DFT results

| Formula | Space group | System | experimental value | Theory | Calculated bandgap energy [eV] |
|---|---|---|---|---|---|
| In2AlP2As | Cm | - | - | TASK | 2.14 |
| Mo4WAl | C2/m | - | - | HSE06 hybrid DFT | 0.00 |
| Pb3Te2Br2 | C2/m | - | - | r2SCAN meta-GGA | 1.44 |
| C6H2Cl2O4 | P21/c | under an applied pressure of 6 GPa | - | DSH | 2.47 |
| MgHfPtZn | P42/mmc | biaxially strained by +3.6% in the (001) plane | - | HSE06 hybrid DFT | 0.00 |
| C5H5ClIP | P21/m | - | - | DD-r2SCANH | 5.11 |
| Ag7Ga | Pmmm | - | - | r2SCAN meta-GGA | 0.00 |
| PtCu2Al4 | C2/m | on the lattice of CoCu2Al4 | - | DFT-LDA | 0.00 |
| Cs2Rh2NiS4 | Cmme | biaxially strained by -2.4% in the (001) plane | - | r2SCAN meta-GGA | 0.32 |
| V3Pt | Pm-3m | - | V3Pt (Pm-3n): band gap = 0 eV (a metal, no gap) | rMS-RPBEl | 0.00 |
| VPt3Zn2 | P4/mmm | - | - | PBEsol+DMFT | 0.00 |
| Zn4S3Te | R3m | under an applied pressure of 2 GPa | - | PBE0 | 1.90 |
| In2Ga3As2Bi3 | Imm2 | at the lattice parameters of In2Ga3As2Sb3 | - | r2SCAN meta-GGA | 0.00 |
| Mg2ZnGe2O7 | P-421m | - | - | HSE06 hybrid DFT | 4.14 |
| Al3O | P6322 | at the lattice parameters of Sc3O | - | GGA-PBEsol | 0.00 |
| NbIrCuAl | P-43m | - | - | BEEF-vdW | 0.00 |